When WMo3S6Se2 (space group Cm) (at 6 GPa) is calculated with GFN1-xTB (tight binding), the V/N is 16.5 Å³ per atom.
We ran PBE on fluorite CaF2 and found that its V/N is 13.9 Å³ per atom. When it is measured, the volume is 13.59 Å³/atom (diffraction).
We ran PBE on AlGa3Sb4 (space group P-43m) (+2.4% uniaxial strain along [111]) and found that its V/N is 30.6 Å³ per atom.
We ran GFN1-xTB (tight binding) on AlB5N6 (space group Amm2) (under 2 GPa pressure) and found that its V/N is 9.6 Å³ per atom.
We ran r2SCAN+D3(BJ) on hexagonal ZnSe and found that its V/N is 22.3 Å³ per atom. In the lab, it shows a volume of 22.39 Å³/atom (diffraction).
We ran PBEsol on ReRu3 intermetallic (space group P6_3/mmc) (+0.75% equibiaxial strain in (10-10)) and found that its V/N is 13.7 Å³ per atom.
When ordered Si0.5Ge0.5 (space group I2_12_12_1) is calculated with LDA, the V/N is 20.6 Å³ per atom.
We ran PBEsol on CrNb3S6 (chromium niobium sulfide) (space group P6_322) (+0.5% equibiaxial strain in (10-10)) and found that its V/N is 16.9 Å³ per atom.
We ran PBE+U on NiTeO3 (space group Pnma) and found that its V/N is 12.0 Å³ per atom.
We ran PBE on Cu2CdGeTe4 (space group I-4) (+0.75% equibiaxial strain in (110)) and found that its V/N is 29.9 Å³ per atom.
When Ca3WO6 (calcium tungsten oxide) (space group R-3) is calculated with CHGNet 0.3.0 (machine-learned potential), the V/N is 14.4 Å³ per atom. As measured, Ca3WO6 (P21/c) has a volume of 12.91 Å³/atom (diffraction).
We ran PBEsol on Ta2W intermetallic (space group Fmmm) and found that its V/N is 16.9 Å³ per atom.
We ran r2SCAN on YSc4GaN6 (yttrium scandium gallium nitride) (space group Cm) and found that its V/N is 11.8 Å³ per atom.
When 4H-GeC (space group P6_3mc) (P63mc starting geometry) is calculated with r2SCAN+rVV10, the V/N is 12.0 Å³ per atom.
We ran PET-OMat-S (machine-learned potential) on Li3Fe3NbO8 (lithium iron niobium oxide) (space group R-3m) (uniaxial [0001] strain of +1.5%) and found that its V/N is 10.8 Å³ per atom.
We ran PET-MAD-S 1.6 (machine-learned potential) on KInTi2O6 (potassium indium titanium oxide) (space group I-42m) (under 4 GPa pressure) and found that its V/N is 11.0 Å³ per atom.